First-principles data

## YSi2NbO8 in I-4m2
PBE results
formation energy from the elements: -2.90 eV/atom

## IrNiSi4 in No. 123
MACE-MPA-0 (machine-learned potential) results
formation energy from the elements: -0.44 eV/atom

## Fe2CoNi in Fm-3m
SevenNet-l3i5 (machine-learned potential) results
remark: without LO-TO splitting
highest-frequency Γ mode without LO–TO splitting: 253 cm-1

## CoAgP4 in P21/c
PBE results
calculated density: 5.283 g/cm^3
mean nearest-neighbour distance: 2.245 angstrom
a-axis lattice constant: 5.705 angstrom
b-axis lattice constant: 5.659 angstrom
lattice parameter c: 5.661 angstrom
β (conventional cell): 90.00 degrees

## WMoSe4, sheet, +3.6% uniaxial strain in its plane, at right angles to a shortest lattice vector, other dimensions held
Stillinger-Weber (force field) results
strain energy: 14.50 meV atom⁻¹
2D uniaxial stress σ (positive in tension): 4.013 N/m

## ZnO, (0001) biaxial strain, ε = +1.5%
PBE results
a-axis lattice constant: 3.336 angstrom
lattice parameter c: 5.231 angstrom
calculated density: 5.361 g/cm^3
mean nearest-neighbour distance: 2.016 angstrom
minimum first-shell coordination distance d_min of Zn: 2.016 angstrom
longest Zn bond length in the first coordination shell: 2.020 angstrom
experimental value: unstrained ZnO (P63mc): density = 5.606 g/cm³ (bulk); unstrained ZnO (zincite, P63mc): a = 3.25, c = 5.19 Å

## Li2SnMoO6 in No. 148, (0001) biaxial strain, ε = -3%
LDA results
strain perpendicular to the (0001) plane: 2.639 %

## TiSi3O8 in No. 160
PBE results
computed minimum direct energy gap: 4.433 eV

## InGa5N6 in No. 8, uniaxial [100] strain of +1%
GFN1-xTB (tight binding) results
strain energy: 0.515 meV atom⁻¹
uniaxial tensile stress (negative in compression): 1.218 GPa

## InGaAlSb3 in No. 44, (100) biaxial strain, ε = +1%
PBEsol results
strain energy: 1.847 meV atom⁻¹
mean in-plane stress σ∥ (positive = tensile): 0.981 GPa

## Ru3Ga4 in C2/m, -1% biaxial strain in the (100) plane
PBEsol results
atomic volume: 16.1 Å^3/atom

## InAlP2 in No. 115, -3% strain along [001], no Poisson relaxation
PBEsol results
hole effective mass (harmonic mean over directions): 0.259 m0
strain energy: 6.999 meV atom⁻¹
uniaxial tensile stress (negative in compression): -3.282 GPa

## TaNbMo4P6 in No. 8, (100) biaxial strain, ε = -3%
PBEsol results
atomic volume: 14.1 Å^3/atom

## zinc-blende ZnS, uniaxial [001] strain of +1.6%
SCAN results
computed minimum direct energy gap: 2.451 eV
experimental value: unstrained ZnS (sphalerite, F-43m): band gap = 3.6 eV

## Hf5TaC4 in P-3m1
MACE-MPA-0 (machine-learned potential) results
lowest zone-center optical phonon frequency (negative if imaginary): -29.83 cm-1

## Hf2ZrNbO8 in No. 38, uniaxial [100] strain of +0.75%
PBEsol results
remark: doubtful
DOS near EF (about ±0.4 eV): 0.304 states/eV per atom

## Co4Ni3Cu in No. 47, +3% strain along [010], no Poisson relaxation
LDA results
DOS near EF (about ±0.2 eV): 1.204 states/eV per atom
spin polarization near the Fermi level: -72.18 %
maximum local spin moment: 1.668 Bohr magnetons
strain energy: 9.241 meV atom⁻¹
uniaxial tensile stress (negative in compression): 9.680 GPa

## MnFe2 in No. 12
revTPSS results
remark: doubtful: it includes the strain energy of another functional's geometry
formation energy from the elements: 0.04 eV/atom

## LiAsNF in No. 160
PBE0@PBE results
computed bandgap: 3.24 eV

## RbKH4N2 in No. 6
GW (G0W0@PBEsol) results
computed bandgap: 4.51 eV

## LiBi2NbO6 in Pm
PBEsol results
hole effective mass (harmonic mean over directions): 2.437 m0

## alpha-Bi
PBEsol results
remark: doubtful
DOS near EF (about ±0.4 eV): 0.196 states/eV per atom

## CuPt-ordered InGaSb2
RPBE+D3 results
formation energy from the elements: -0.13 eV/atom

## MgCd3Cu2O6 in No. 156, (0001) biaxial strain, ε = -0.8%
PBEsol results
atomic volume: 13.3 Å^3/atom

## CsKBrI in No. 99
GW (G0W0@PBE) results
computed minimum direct energy gap: 6.213 eV

## CoTi in No. 221, same cell size and shape as CoFe
EAM (force field) results
longitudinal wave velocity of the polycrystalline aggregate: 7.734 km s⁻¹
polycrystalline shear wave velocity: 3.362 km s⁻¹
elastic Debye temperature θD: 502.8 K
experimental value: unstrained CoTi (Pm-3m): Debye temperature = 400 K (from elastic constants, quoted from Siethoff)

## MnMoO3F2 in No. 63
r2SCAN results
net magnetic moment μ: 0.00 μB/atom

## Sn3GeSi2N8 in No. 6, (010) biaxial strain, ε = +1.6%
PBE results
atomic volume: 14.4 Å^3/atom

## Cd5SSe4 in No. 160, (001) biaxial strain, ε = +1%
rSCAN results
CBM effective mass: 0.10 m0

## L10 MnGa
r2SCAN results
lowest zone-center optical phonon frequency (negative if imaginary): 177.5 cm-1

## LiCoV3O8 in C2/m
PBE+U results
maximum local spin moment: 2.680 Bohr magnetons

## Ni3RhAl4 in No. 229
RPBE results
DOS near EF (about ±0.2 eV): 0.554 states/eV per atom